compound; space group; case; method; remark; result; measured
rock-salt SnS; -; -; LDA; without LO-TO splitting; highest-frequency Γ mode without LO–TO splitting 63 cm-1; -
rhombohedral Co1 Mn1; No. 166; uniaxial [11-20] strain of +1%; MACE-MPA-0 (machine-learned potential); -; "elastic strain energy 0.816 meV per atom; σ (uniaxial, tension positive) 2.373 GPa"; -
B2 NiAl; -; -; PET-OMAD-S (machine-learned potential); -; "G_Hill 61.23 GPa; E_VRH 162.4 GPa; elastic constant C11 187.2 GPa; elastic constant C12 139.9 GPa; elastic constant C44 113.2 GPa; VRH Poisson's ratio 0.326"; shear modulus = 71.5 GPa (B2, 298 K), Young's modulus = 190 GPa, C11 = 211.5 GPa (B2), C12 = 143.2 GPa (single crystal), C44 = 112.1 GPa (single crystal), Poisson's ratio = 0.31 (single crystal, aggregate average of measured single-crystal constants)
cubic O3 Pb1 Ru1; No. 221; -; r2SCAN; -; ΔEf -1.10 eV per atom; -